First-principles data

DFT (r2SCAN) predicts that TiRh4Zn2Mg [No. 123] (on the lattice of TiRh4Zn2Al) has a mean nearest-neighbor separation of 2.592 angstrom and an average nearest-neighbor distance at the 8-coordinate Mg site of 2.612 angstrom.
DFT-PBEsol predicts that Ba2HfZrO6 [No. 225] (at 20 GPa) (remark: without LO-TO splitting) has a top zone-centre optical mode of 929 cm^-1.
DFT-PBEsol gives AlGaTe5 [No. 82] a formation energy from the elements of -0.25 eV atom⁻¹.
N12 predicts that Ba2N2Br [No. 15] (-0.8% uniaxial strain along [100]) has a density of states N(E) averaged over approximately EF ± 0.2 eV of 0.485 states/eV per atom.
hybrid DFT (HSE06) predicts that SrNi4O8 [R-3m] has a magnetic moment per atom of 0.15 μB/atom.
MACE-MPA-0 (machine-learned potential) gives Zr2CoAl8 [P4/mmm] an incompressibility of 121 GPa.
hybrid DFT (HSE06) gives CrB4 [No. 71] (-1.6% uniaxial strain along [100]) a density of states N(E) averaged over approximately EF ± 0.2 eV of 0.056 states/eV per atom, an E_strained − E_unstrained of 2.940 meV/atom and a uniaxial stress σ (positive in tension) of -8.369 GPa.
optB86b-vdW gives Fr2AgBiBr2Cl4 [No. 139] an atomic volume of 32.9 Å³/atom.
hybrid DFT (HSE06) gives Ta3C2 [No. 167] a density of states N(E) averaged over approximately EF ± 0.2 eV of 0.384 states/eV per atom.
SCAN predicts that ZrW2N3 [No. 155] (on the lattice of TiW2N3) has a density of states N(E) averaged over approximately EF ± 0.4 eV of 0.311 states/eV per atom.
DFT (LDA) predicts that CsCu2BiCl6 [No. 148] (at 1.5 GPa) has a theoretical direct gap Eg,dir of 2.072 eV.
DFT-PBEsol predicts that Ba2Ga2TaNbO10 [P-1] (+2.4% biaxial strain in the (001) plane) has a softest optical mode frequency at q = 0 (negative if unstable) of 62.93 cm^-1, an ε∞ (isotropic average) of 4.504 and a n_avg (long-wavelength limit, mean over directions) of 2.122.
DFT-PBEsol predicts that LaSc2In3 [No. 123] has an incompressibility of 66 GPa.
HSE03 predicts that NaCuS [No. 194] has a softest optical mode frequency at q = 0 (negative if unstable) of 62.50 cm^-1.
MS-B86bl predicts that BaMn2Sb2 [No. 139] (+2% uniaxial strain along [100]) (remark: not the ground state) has a magnetic moment per atom of 1.59 μB/atom.
r2SCAN+D3(BJ)-ATM+SOC gives Ru2Ga3 [No. 139] (+1.5% uniaxial strain along [100], other dimensions held) a theoretical bandgap energy of 0.00 eV.
DFT (LDA) predicts that PdSiS3 [No. 12] (-1.5% uniaxial strain along [010]) has an atomic volume of 19.2 Å³/atom.
PET-OMAD-S+D3(BJ) (machine-learned potential) predicts that Mg3Ta2O8 [No. 166] has an atomic volume of 11.7 Å³/atom.
hybrid DFT (HSE06) predicts that K2PbI4 [C2/m] has a mass density of 4.153 g/cc, a mean nearest-neighbor separation of 3.347 angstrom, an a-axis length of 15.91 angstrom, a b of 4.669 angstrom, a c-axis length of 9.993 angstrom and a β angle of the conventional unit cell of 121.4 degrees.
PBEsol+DMFT gives ZrV2TaN4 [No. 10] a theoretical bandgap energy of 0.00 eV.
Experimentally, SrPd2P2 (I4/mmm) has an electron–phonon coupling constant of 0.42 (single crystal, by McMillan's formula). DFT (r2SCAN) predicts that SrPd2P2 [No. 123] has a ρph(300 K) in the ab plane of 28.34 μΩ-cm, a ρph(300 K) along c of 32.56 μΩ-cm, an electron-phonon mass enhancement parameter λ of 1.012 and an electronic mean free path at T = 300 K of 9.018 nm.
OFR2 predicts that RbK2Cu3As2 [No. 166] has a formation energy from the elements of -0.34 eV atom⁻¹.
r2SCAN-L gives RuGa2Al6 [No. 189] an atomic volume of 15.9 Å³/atom.
DFT (r2SCAN) predicts that VWGe [No. 189] has an atomic volume of 14.7 Å³/atom.